HSEsol gives ZrSnO4 (space group Cmmm, #65) a theoretical smallest direct gap of 3.652 eV. WC gives 4H-Ge (starting from the P63/mmc structure) a theoretical band gap of 0.0 eV. GGA-PBE predicts that Ni2Ti2N3F3 (space group R3) (+2% biaxial strain in the (0001) plane) has a magnetic moment of 0.4 μB per atom. PBE+D3(BJ) gives Hf4Se7Te (space group Pm) a shortest distance from Se to its first shell of neighbours of 2.643 Å and a longest distance from Se to its first shell of neighbours of 2.673 Å. r²SCAN predicts that Li2PbO2 (space group P2_12_12_1, #19) has a formation energy of -1.6 eV per atom. GGA-PBEsol gives CuPF4 (space group Cmmm) (at 12 GPa) a theoretical band gap of 0.0 eV. GGA-PBE gives ordered Sn0.5Si0.5O2 (space group P2, #3) (+1.6% (100) biaxial strain) a volume of 15 Å³ per atom. RPBE predicts that ordered SnS0.125Se0.875 (space group Cm, #8) has an electron effective mass of 0.20 electron masses. LDA predicts that CdHgSSe (space group R3m, #160) (ε = +2.4% along [0001], all other strain components zero) (remark: without LO-TO splitting) has a highest zone-center phonon of 252 cm⁻¹. GGA-PBEsol predicts that SrCaPI (space group Pmm2) (remark: without LO-TO splitting) has a highest zone-center phonon of 295 cm⁻¹. MACE-MPA-0+D3(BJ) (machine-learned potential) gives ScInAlN3 (space group P3m1) an elastic constant C44 of 111.8 GPa, a Poisson's ratio (Hill average) of 0.270, a longitudinal speed of sound in a polycrystal of 8.045 km/s, a transverse speed of sound in a polycrystal of 4.519 km/s and an elastic Debye temperature of 678.9 K. PET-OMat-S (machine-learned potential) predicts that As2FeAlO6 (space group R3m, #160) (remark: without LO-TO splitting) has a highest zone-center phonon of 756 cm⁻¹. PET-OMat-S (machine-learned potential) gives CuAlCl4 (space group P-42c) a formation energy of -1.4 eV per atom. GGA-PBE predicts that h-MgO (+1.5% [0001] uniaxial strain) has an energy relative to the unstrained cell of 1.414 meV/atom and a uniaxial stress, positive in tension of 2.765 GPa. r2SCAN+rVV10 gives a sheet of CoCl2 a magnetic moment of 1.0 μB per atom. GGA-PBEsol predicts that BaSb2O6 (space group P-31m, #162) (+0.8% (0001) biaxial strain) has an energy relative to the unstrained cell of 1.506 meV/atom and a mean in-plane stress, positive in tension of 1.966 GPa. GGA-PBEsol gives ordered Ta0.5Nb0.5N (space group Imm2, #44) a bulk modulus of 350 GPa. SevenNet-l3i5 (machine-learned potential) predicts that TiTaAl2 (space group Pmmm) (at 3 GPa) has a volume of 16 Å³ per atom. GGA-PBEsol predicts that RbAu3Se2 (space group P-3m1, #164) has a volume of 28 Å³ per atom. Experiment gives it a volume of 28.17 Å³/atom (diffraction). PET-OMAD-S (machine-learned potential) gives GaNbC2 (space group P3m1, #156) a lowest optical phonon at the zone centre (negative if imaginary) of 46.87 cm⁻¹. GGA-PBE predicts that KSrHfBiO6 (space group F-43m) (+1.5% biaxial strain in the (111) plane) has an energy relative to the unstrained cell of 4.670 meV/atom and a mean in-plane stress, positive in tension of 3.605 GPa. r²SCAN gives hcp Mg (space group P63/mmc) (+1.5% biaxial strain in the (10-10) plane) a lowest optical phonon at the zone centre (negative if imaginary) of 126.9 cm⁻¹. MACE-MPA-0+D3(BJ) (machine-learned potential) predicts that SnPtS2Se2 (space group P2/m, #10) has a shear modulus (Hill average) of 25.84 GPa and a Young's modulus (Hill average) of 66.88 GPa. SevenNet-0 (machine-learned potential) predicts that ScTaC2 (space group R-3m, #166) has a volume of 12 Å³ per atom. GGA-PBEsol predicts that MgHg2ZnTe4 (space group Pmm2, #25) has a density of 6.383 g/cm³, a mean distance to the nearest neighbour of 2.745 Å, a lattice constant a of 4.505 Å, a lattice constant b of 4.518 Å, a lattice constant c of 12.80 Å and a mean distance from the Te site to its 4 nearest neighbours of 2.767 Å. PET-OMat-S (machine-learned potential) gives InH2F (space group P4/mmm, #123) a volume of 16 Å³ per atom. GGA-PBE gives a two-dimensional crystal of ordered Hf0.5Zr0.5S2 (+0.75% in-plane biaxial strain) an electron affinity of 5.2 eV. LDA+SOC predicts that Pt (space group Fm-3m) (at 10 GPa) has a density of states within about 0.2 eV of the Fermi level of 1.563 states/eV per atom and a mean Fermi velocity of 4.122 10⁵ m/s. vdW-DF-cx gives La2MnAlO6 (space group P4/mmm, #123) (under 4 GPa pressure) a magnetic moment of 0.3 μB per atom. BLYP gives YZnGaO4 (space group R3m, #160) (+1.6% (10-10) biaxial strain) a theoretical band gap of 2.4 eV. TPSS predicts that a two-dimensional crystal of GeCrTe3 (+1.2% in-plane biaxial strain) has a magnetic moment of 0.6 μB per atom. PET-OMAD-S (machine-learned potential) gives WRe3B8 (space group Imm2, #44) a shear modulus (Hill average) of 247.7 GPa and a Young's modulus (Hill average) of 589.5 GPa.